Calculated properties

PET-OMat-S (machine-learned potential) predicts that trigonal O9SeTe2 (P-3m1, No. 164) (P = 12 GPa) has a mean atomic volume of 12.4 A^3/atom.
rev-vdW-DF2 gives CdTeMoO6 (P-421m) (-1.5% biaxial strain in the (001) plane) a mean atomic volume of 13.9 A^3/atom. Measurements on unstrained CdTeMoO6 (P-421m) find a volume of 14.07 Å³/atom (293 K, diffraction).
AM05 gives hexagonal GaGeLi (P63mc, No. 186) (+1% (0001) biaxial strain) a mean atomic volume of 17.5 A^3/atom. In experiments on unstrained GaGeLi (P63mc), the volume is 17.07 Å³/atom (diffraction).
SevenNet-0+D3(BJ) (machine-learned potential) predicts that trigonal ordered MoSe1.5Te0.5 (P3m1, No. 156) (+2.4% (0001) biaxial strain) has a mean atomic volume of 21.8 A^3/atom.
DFT-LDA predicts that orthorhombic Si5Sn (Imm2, No. 44) has a mean atomic volume of 21.7 A^3/atom.
GFN1-xTB (tight binding) predicts that rhombohedral AlAs7Ga6 (R3m, No. 160) has a mean atomic volume of 23.7 A^3/atom.
r²SCAN gives rock-salt TiN (Fm-3m) (+1.5% uniaxial strain along [001]) a mean atomic volume of 9.6 A^3/atom. Measurements on unstrained TiN (Fm-3m) find a volume of 9.49 Å³/atom (diffraction).
SevenNet-l3i5 (machine-learned potential) gives L10 FeNi (+3% (100) biaxial strain) a mean atomic volume of 11.6 A^3/atom. As measured, unstrained FeNi (P4/mmm) has a volume of 11.49 Å³/atom (diffraction).
PET-OMat-S (machine-learned potential) predicts that orthorhombic ordered TiGa0.5Al0.5 (Pmm2, No. 25) has a mean atomic volume of 16.0 A^3/atom.
GGA-PBE predicts that rhombohedral GaInSe3 (R-3c, No. 167) has a mean atomic volume of 24.6 A^3/atom.
PET-OMAD-S (machine-learned potential) gives orthorhombic NbSe8TaW2 (Cmmm, No. 65) a mean atomic volume of 21.8 A^3/atom.
r²SCAN predicts that CuAu-ordered GaP0.5As0.5 (P-4m2, No. 115) has a mean atomic volume of 21.7 A^3/atom.
GGA-PBEsol predicts that Cs3Bi7Se12 (Cm) (+2% uniaxial strain along [100]) has a mean atomic volume of 32.8 A^3/atom. In the lab, unstrained Cs3Bi7Se12 (Cm) shows a volume of 33.29 Å³/atom (293 K, diffraction).
GGA-PBE gives monoclinic O6Si2Ti (C2, No. 5) (P = 2.5 GPa) a mean atomic volume of 13.9 A^3/atom.
GGA-PBEsol predicts that rhombohedral C3Hf3NTi (R3m, No. 160) (+0.5% (0001) biaxial strain) has a mean atomic volume of 11.6 A^3/atom.
PET-OMAD-S (machine-learned potential) predicts that orthorhombic ordered W0.5Mo0.5N (Imm2, No. 44) (under uniaxial strain of +1% in the [100] direction) has a mean atomic volume of 10.0 A^3/atom.
PBE+D3(BJ) predicts that trigonal ScSe2TaTe2 (P3m1, No. 156) (under uniaxial strain of -1% in the [11-20] direction) has a mean atomic volume of 24.6 A^3/atom.
r²SCAN gives tetragonal Al4CoIr (P4/mmm, No. 123) a mean atomic volume of 15.8 A^3/atom.
MACE-MPA-0 (machine-learned potential) gives trigonal Al7Ge2Si7 (P3m1, No. 156) a mean atomic volume of 22.9 A^3/atom.
GGA-PBEsol gives tetragonal AgCuNi4Sn2 (P4/mmm, No. 123) (under uniaxial strain of -0.5% in the [100] direction) a mean atomic volume of 13.5 A^3/atom.
SevenNet-0 (machine-learned potential) gives L11 CoPt a mean atomic volume of 13.7 A^3/atom. Experiment gives CoPt (P4/mmm) a volume of 13.34 Å³/atom (diffraction).
PBE+U gives cubic InO2V (Fd-3m, No. 227) a mean atomic volume of 13.5 A^3/atom.
GGA-PBE gives C15 Au2Na (remark: doubtful) a mean atomic volume of 20.8 A^3/atom. As measured, Au2Na (Fd-3m) has a volume of 20.16 Å³/atom (diffraction).
r²SCAN gives vacancy-ordered double perovskite Cs2I6Pt a mean atomic volume of 43.0 A^3/atom. Experimentally, it has a volume of 40.73 Å³/atom (diffraction).
Stillinger-Weber (force field) predicts that hexagonal CdS (P = 1 GPa) has a mean atomic volume of 24.4 A^3/atom. When CdS (P63mc) at ambient pressure is measured, the volume is 25.12 Å³/atom (diffraction).
GGA-PBEsol predicts that TiSn3S4Se4 (C2/m) (+2% biaxial strain in the (010) plane) has a mean atomic volume of 24.3 A^3/atom.
PBE+D3 predicts that trigonal Cu2GaInO4 (P-3m1, No. 164) has a mean atomic volume of 12.6 A^3/atom.
EAM (force field) predicts that Au has a mean atomic volume of 17.0 A^3/atom. When it is measured, the volume is 16.96 Å³/atom (diffraction).
PET-OMAD-S (machine-learned potential) gives monoclinic O2Zr a mean atomic volume of 11.6 A^3/atom. In the lab, it shows a volume of 11.74 Å³/atom (diffraction).
DFT-LDA predicts that orthorhombic Mg2O4Pt (Imma, No. 74) has a mean atomic volume of 10.8 A^3/atom.
r²SCAN predicts that monoclinic ordered Ge0.5Si0.5O2 (P21, No. 4) has a mean atomic volume of 14.4 A^3/atom.
DFT-LDA gives trigonal Se (P3221, No. 154) (P = 0.5 GPa) a mean atomic volume of 22.8 A^3/atom. When Se (P3221) at ambient pressure is measured, the volume is 27.10 Å³/atom (diffraction).